First-principles data

We ran GW (G0W0 from PBE) on zinc-blende AlAs (F-43m) and found that its calculated E<sub>g</sub> (direct) is 2.717 eV. In the lab, it shows a smallest direct gap of 3.0 eV (298 K).
We ran LDA on In<sub>4</sub>SnSiO<sub>10</sub> (Amm2, no. 38) and found that its calculated E<sub>g</sub> (direct) is 1.567 eV.
When TiO<sub>2</sub> (Pnma, no. 62) is calculated with HSEsol, the calculated E<sub>g</sub> (direct) is 4.843 eV. Experiment gives TiO2 (anatase, I41/amd) a smallest direct gap of 3.5 eV.
When Ti<sub>2</sub>Pt<sub>2</sub>GeSi (P-4m2, no. 115) ((001) plane strained biaxially by +1.5%, remaining dimensions unchanged) is calculated with B3LYP, the calculated E<sub>g</sub> (direct) is 2.041 eV.
We ran PBEsol on SrI<sub>2</sub> (Pnma, no. 62) (+1.5% axial strain along [100] at fixed cross-section) and found that its calculated E<sub>g</sub> (direct) is 3.538 eV.
When BiPS4 (I-4) is calculated with GW (G0W0 from PBE), the calculated E<sub>g</sub> (direct) is 1.853 eV.
When Ba<sub>2</sub>ZrTiO<sub>6</sub> (Fm-3m, no. 225) is calculated with r2SCAN0, the calculated E<sub>g</sub> (direct) is 4.854 eV.
We ran HSE06@PBE on SrHfO<sub>2</sub> (R3m, no. 160) and found that its calculated E<sub>g</sub> (direct) is 1.038 eV.
We ran rev-vdW-DF2 on h-BN (P63/mmc) (-0.5% biaxial strain in the (0001) plane) and found that its calculated E<sub>g</sub> (direct) is 3.561 eV. In the lab, BN (hexagonal layered, P63/mmc) shows a smallest direct gap of 6.36 eV (film, 300 K, photocurrent excitation spectroscopy).
We ran rVV10 on SnGe7SSe7 (Pm) (+0.75% uniaxial strain along [001]) and found that its calculated E<sub>g</sub> (direct) is 0.755 eV.
When YSc6InN8 (C2/m) (+1.6% uniaxial strain along [001]) is calculated with PBE, the calculated E<sub>g</sub> (direct) is 0.398 eV.
When half-Heusler ZrPtSn is calculated with GW (G0W0 from PBE), the calculated E<sub>g</sub> (direct) is 2.145 eV.
When GaAlO3 (R3c) (-0.75% biaxial strain in the (10-10) plane) is calculated with PBEsol, the calculated E<sub>g</sub> (direct) is 4.058 eV. When GaAlO3 (alloy, R-3c) is measured, the band gap is 6.45 eV (film, XPS energy-loss onset).
We ran rSCAN on MgSnN<sub>2</sub> (R3m, no. 160) (keeping the MgGeN<sub>2</sub> lattice) and found that its calculated E<sub>g</sub> (direct) is 0.680 eV. Experiment gives unstrained MgSnN2 (alloy, Fm-3m) a band gap of 2.3 eV.
We ran PBEsol on antifluorite K<sub>2</sub>Te and found that its calculated E<sub>g</sub> (direct) is 2.219 eV.
When AgP<sub>2</sub> (P2<sub>1</sub>/c, no. 14) (-1% (001) biaxial strain) is calculated with HSE06@PBE, the calculated E<sub>g</sub> (direct) is 1.401 eV.
We ran PBEsol0 on zinc-blende InP (F-43m, no. 216) (-1.5% (001) biaxial strain) and found that its calculated E<sub>g</sub> (direct) is 1.963 eV. When unstrained InP (F-43m) is measured, the band gap is 1.35 eV (300 K).
We ran PBE on LiScO<sub>2</sub> (P4<sub>1</sub>2<sub>1</sub>2, no. 92) and found that its calculated E<sub>g</sub> (direct) is 4.389 eV.
We ran LDA on WMo<sub>3</sub>Te<sub>8</sub> (Imm2, no. 44) ((010) plane strained biaxially by +3%, remaining dimensions unchanged) and found that its calculated E<sub>g</sub> (direct) is 0.781 eV.
We ran HSE06@PBE on an ultrathin sheet of Mo<sub>2</sub>S<sub>3</sub>Te (both in-plane lattice constants changed by +1.5%) and found that its calculated E<sub>g</sub> (direct) is 1.861 eV.
We ran LDA on MgZnO2 (P-4m2) and found that its calculated E<sub>g</sub> (direct) is 2.026 eV. Experimentally, MgZnO2 (alloy, P63mc) has a band gap of 4.5 eV (film).
We ran LDA on ε-InSe (remark: doubtful: the gap is so narrow that the bands may be crossed or inverted) and found that its calculated E<sub>g</sub> (direct) is 0.050 eV. When it is measured, the band gap is 1.31 eV (4 K, near-band-edge photoluminescence peak).
We ran HSEsol on BiAlO<sub>3</sub> (I4/mcm, no. 140) (keeping the InAlO<sub>3</sub> lattice) and found that its calculated E<sub>g</sub> (direct) is 2.974 eV.
When SnSiO<sub>4</sub> (P-42<sub>1</sub>m, no. 113) is calculated with r2SCAN, the calculated E<sub>g</sub> (direct) is 2.444 eV.
When a sheet of MoSe2 (+2% uniaxial strain in its plane, at right angles to a shortest lattice vector, other dimensions held) is calculated with HSE06, the calculated E<sub>g</sub> (direct) is 1.935 eV.
When BaCaF<sub>4</sub> (R-3m, no. 166) (-0.75% (11-20) biaxial strain) is calculated with HSE06@PBE, the calculated E<sub>g</sub> (direct) is 8.872 eV.
When ZnO (F-43m) (-0.5% biaxial strain in the (111) plane) is calculated with HSE06, the calculated E<sub>g</sub> (direct) is 2.307 eV. When unstrained ZnO (zinc blende, F-43m) is measured, the band gap is 3.27 eV.
When LiAg<sub>3</sub>I<sub>4</sub> (C2/m, no. 12) is calculated with PW91, the calculated E<sub>g</sub> (direct) is 1.289 eV.
When Mo2SSeTe2 (P3m1) is calculated with HSE06@PBE, the calculated E<sub>g</sub> (direct) is 0.988 eV.
We ran HSE06@PBE on BiSbTe<sub>3</sub> (Pmc2<sub>1</sub>, no. 26) (+1.6% (001) biaxial strain) and found that its calculated E<sub>g</sub> (direct) is 0.754 eV.
When Sr<sub>2</sub>GaSbO<sub>6</sub> (P4/mmm, no. 123) (keeping the Ba<sub>2</sub>GaSbO<sub>6</sub> lattice) is calculated with HSE06, the calculated E<sub>g</sub> (direct) is 1.935 eV.
When InGaSeTe (P3m1, no. 156) (applied [11-20]–[1-100] shear of +5.4%) is calculated with PBE+D3(BJ), the calculated E<sub>g</sub> (direct) is 0.285 eV.